When MgS (Fm-3m) is measured, the highest zone-centre phonon is 240 cm⁻¹ (infrared spectroscopy).
Task: estimate the GGA-PBEsol result for zinc-blende MgS (remark: without LO-TO splitting).
Answer: highest zone-center phonon frequency 334 cm⁻¹

Task: estimate the GGA-PBEsol result for MnGaGe [P4/nmm] (+0.75% shear strain between [110] and [001]) (remark: without LO-TO splitting).
Answer: highest zone-center phonon frequency 278 cm⁻¹